Simulation summary

With HSE06, we obtain for As substituting for O (site 3 of 3) in Ta2O5 [Cmmm] (1 in 20) a calculated maximum bandgap in the neighbourhood of the Fermi energy of 1.348 eV, a calculated highest occupied to lowest unoccupied eigenvalue gap of 1.348 eV, a net magnetic moment of the simulation cell (spin only) of 1 μ_B and a highest spin moment of any atom of 0.383 μ_B. When undoped Ta2O5 (phase not stated) is measured, the band gap is 4.2 eV (300 K).

With PET-OMAD-S (machine-learned potential), we obtain for the neutral point defect Va_{B} (site 1 of 4) in Ni₂CoB₃ [#38] (vs. pure elements, 36 atoms/cell) an E_form of 0.71 eV.

With PBEsol, we obtain for the (10-10) surface of w-BN [P63mc] (11.0 Å film) an E_vac − E_CBM of 2.71 eV. In the lab, BN (cubic, F-43m) shows an electron affinity of -0.3 eV.

With r²SCAN, we obtain for PdPtW [#44] a mean density of states in a window of roughly ±0.2 eV centred on EF of 0.522 states/eV per atom and a mean Fermi speed of 5.406 10⁵ m/s.

With PET-OMat-S (machine-learned potential), we obtain for MoFeAs₂ [#31] an E_form of -0.15 eV atom⁻¹.

With LDA, we obtain for Sn₂SiGeO₈ [#71] a static dielectric constant of 12.7.

Calculations on a (010) slab of orthorhombic CaCl₂ [#58] (19.2 Å slab) with MACE-MPA-0+D3(BJ) (machine-learned potential) yield a surface energy γ of 0.39 J/m2.

Calculations on AgH [P3m1] with PBEsol yield a calculated maximum bandgap in the neighbourhood of the Fermi energy of 0.737 eV and a calculated highest occupied to lowest unoccupied eigenvalue gap of 0.737 eV.

With LDA, we obtain for a (110) slab of Al₂AgCo [#123] (6.0 Å slab) (remark: doubtful) a work function Φ of 4.97 eV.

With HSE06@PBE, we obtain for a (110) slab of zinc blende SiGe (H-terminated 15.9 Å slab) an E_vac − E_CBM of 3.27 eV.

Calculations on Si substituting for Al in AuAlAsBr [Cc] (1 in 8) with r²SCAN (remark: doubtful: it includes the strain energy of another functional's geometry) yield a substitution energy E_sub of 2.08 eV.

With LDA, we obtain for SnTiSe₄ [#12] a mean density of states in a window of roughly ±0.2 eV centred on EF of 0.346 states/eV per atom.

Calculations on SnGe3O8 [C2/m] with PBEsol yield an E_form of -1.76 eV atom⁻¹.

Calculations on the point defect S_{Se} in MoWSeTe₃ [#156] (1/4 substitution) with PET-OMAD-S (machine-learned potential) (remark: doubtful: it includes the strain energy of another functional's geometry) yield a substitution energy E_sub of -0.24 eV.

Calculations on the neutral point defect Hᵢ in GeSi₅N₈ [#166] (vs. pure elements, 28 atoms/cell) with PBE (remark: doubtful: it includes the strain energy of another functional's geometry) yield an E_form of 3.22 eV.

With r²SCAN+rVV10, we obtain for the (100) surface of HInO2 [Pmn21] (10.0 Å film) a surface energy γ of 1.55 J/m2.

Calculations on a (010) slab of NiIrSi₂ [#26] (6.0 Å slab) with PBE yield a mean density of states in a window of roughly ±0.2 eV centred on EF of 0.633 states/eV per atom.

Calculations on a neutral O interstitial in HfO2 [Pbca] (24-atom cell) with r²SCAN yield a calculated maximum bandgap in the neighbourhood of the Fermi energy of 4.475 eV and a calculated highest occupied to lowest unoccupied eigenvalue gap of 4.475 eV. When undoped HfO2 (phase not stated) is measured, the band gap is 5.8 eV (approximate).

Calculations on the (11-20) surface of AgCrS2 [R3m] (5.3 Å film) with MACE-MPA-0 (machine-learned potential) yield a surface energy γ of 0.50 J/m2.

With PBEsol, we obtain for a (001) slab of C11b MoSi₂ (11.7 Å slab) a work function Φ of 4.47 eV. Experiment gives MoSi2 (I4/mmm) a work function of 4.5 eV.

With PBEsol, we obtain for orthorhombic PtSi [#62] a volume per atom of 14.9 Å³ per atom. As measured, PtSi (Pnma) has a volume of 14.95 Å³/atom (diffraction).

Calculations on a (112̄0) slab of Ge₃Si [#156] (H-terminated 11.9 Å slab) with PET-OMat-S (machine-learned potential) yield a surface energy referenced to the bulk and molecular H₂ of 0.206 J/m2.

With LDA, we obtain for MgGaInO₄ [#160] a volume per atom of 11.3 Å³ per atom.

Calculations on the neutral point defect S_{Pd} in orthorhombic PdS₂ (supercell of 24 atoms) with rev-vdW-DF2 yield a mean outward NN displacement Δr around the defect of 0.095 Å and a largest host-atom relaxation distance of 0.134 Å.

With PBEsol, we obtain for a (311) film of Pd (about 10 Å thick, with Fe for the outermost Pd) a mean density of states in a window of roughly ±0.2 eV centred on EF of 1.103 states/eV per atom, a spin polarisation of the electronic states near the Fermi level of -47.25 % and a highest spin moment of any atom of 3.227 μ_B.

With PBEsol, we obtain for the neutral point defect Va_{Ge} (next to 4 Si) in Ge₃Si₂C [#44] (supercell of 30 atoms) a mean outward NN displacement Δr around the defect of -0.385 Å and a largest host-atom relaxation distance of 0.554 Å.

With PBE+D4, we obtain for BaCa₂NBi [#123] a volume per atom of 27.7 Å³ per atom.

Calculations on a neutral Ti vacancy in Hf2Ti2C3N [R-3m] (32-atom cell, from the pure elements) with SevenNet-l3i5 (machine-learned potential) yield an E_form of 7.42 eV.

With PW91, we obtain for a (010) slab of SnGeSeTe [#160] (6.3 Å slab) an ionization potential of 4.60 eV.

With PBEsol, we obtain for the (11-20) surface of delta-WN [P-6m2] (5.7 Å film) a work function Φ of 4.48 eV. In the lab, WN (phase not stated) shows a work function of 5 eV.

Calculations on a (001) slab of Mo₂TiSi₆ [#21] (13.0 Å slab) with PBE yield a mean distance to the closest neighbouring atom of 2.515 Å, a vertical distance between the film's topmost and bottommost nuclei of 10.97 Å and a shortest interatomic distance d_min of 2.446 Å.

With PBEsol, we obtain for a thin film exposing the (010) face of MnNb (thickness ≈ 11 Å, indexed as {110} in the underlying cubic cell, Ti substituted for the outermost Mn) a mean density of states in a window of roughly ±0.2 eV centred on EF of 1.077 states/eV per atom.